PET-OMAD-S (machine-learned potential) run on cubic tantalum carbide, at 3 GPa finished: longitudinal acoustic velocity (polycrystalline average) = 6.002 km/s, shear sound speed (polycrystalline) = 3.285 km/s, elastic Debye temperature θ_D = 492.8 K; vs experiment: TaC (rock salt, Fm-3m) at ambient pressure: Debye temperature = 590 K (powder, calorimetric, specific heat)